LaRu2GeAs (space group I4mm, tetragonal) by HSE06 hybrid DFT → volume 18.4 Å³/atom
Sn5Ge3Si2 (space group Cm, monoclinic) by PET-MAD-S 1.6 (machine-learned potential) → volume 28.3 Å³/atom
GaAl2BN4 (space group I-42m, tetragonal) by rMS-RPBEl → volume 9.5 Å³/atom
In3GaAs3Sb (space group R3m, rhombohedral) by SG4 → volume 28.2 Å³/atom
LaRhAs (space group I41md, tetragonal) by HISS → volume 21.7 Å³/atom [measured: volume = 21.84 Å³/atom (diffraction)]
Ag2Sc2S3Se (space group C2, monoclinic) by PET-MAD-S 1.6 (machine-learned potential) → volume 25.0 Å³/atom
Ga4P3As (space group P3m1, trigonal) by N12 → volume 20.5 Å³/atom
ZrTiTa2Nb4Ge4 (space group I4mm, tetragonal) by PET-OMAD-S (machine-learned potential) → volume 17.0 Å³/atom
Mn2Ni3Cu (space group P4/mmm, tetragonal) by BEEF-vdW → volume 11.8 Å³/atom
TiAuIn (space group F-43m) by GGA-PBEsol → volume 20.4 Å³/atom
GeSi3 (space group R-3, rhombohedral), uniaxially strained by -0.5% along [0001] by SG4 → volume 18.3 Å³/atom
LaMnFeSn2 (space group I-4m2, tetragonal) by r2SCAN meta-GGA (remark: not the ground state) → volume 23.0 Å³/atom
InGaZnO4 (space group R3m, rhombohedral), uniaxially strained by +1% along [0001] by GGA-PBEsol → volume 11.7 Å³/atom
NbAgNi4 (space group F-43m, cubic) by r2SCAN meta-GGA → volume 12.4 Å³/atom
Pb4SiGe3 (space group P3m1), -0.75% biaxial strain in the (10-10) plane by HSE06 hybrid DFT → volume 30.8 Å³/atom
Ga4NPAs2 (space group Amm2) by r2SCAN meta-GGA → volume 19.0 Å³/atom
SrPtSi3 (space group I4mm, tetragonal) by OFR2 → volume 18.4 Å³/atom
PtCo2NiGe2 (space group Pmm2) by r2SCAN meta-GGA (remark: doubtful) → volume 13.1 Å³/atom
AgLa2Y (space group I-4m2, tetragonal) by PET-MAD-S 1.6 (machine-learned potential) → volume 29.4 Å³/atom
BaLiSn (space group P63/mmc) by GGA-PBEsol → volume 30.8 Å³/atom
Ti2GaN MAX phase by PET-OMAD-S (machine-learned potential) → volume 12.6 Å³/atom
CuTiSn (space group P63mc) by GGA-PBEsol → volume 16.4 Å³/atom
Cr2Ni5Pt (space group I4/mmm) by r2SCAN meta-GGA → volume 11.8 Å³/atom
Ba2Cu2MnO2Se2 (space group I4/mmm, tetragonal) by PET-OMat-S (machine-learned potential) → volume 19.3 Å³/atom
CdIn2GeSbAs3 (space group Cm, monoclinic), uniaxially strained by +1.5% along [010] by r2SCAN meta-GGA → volume 28.6 Å³/atom
Sn3Ge8C (space group P3m1, trigonal) by AM05 → volume 24.1 Å³/atom
Li6Ag2B (space group Fm-3m, cubic) by GGA-PBEsol → volume 15.1 Å³/atom
W2CoRu5 (space group I4/mmm, tetragonal) by HISS → volume 13.3 Å³/atom
LaNi2P2 (space group I4/mmm, tetragonal) by MS0 → volume 15.2 Å³/atom [measured: volume = 15.47 Å³/atom (diffraction)]
MgPtAs (space group F-43m) by SCAN → volume 18.0 Å³/atom
CTe2 (space group Pa-3, cubic), P = 1.5 GPa by HSE06+D3(BJ) → volume 28.9 Å³/atom
Cu2GeS2Te (space group Imm2) by r2SCAN-L → volume 21.1 Å³/atom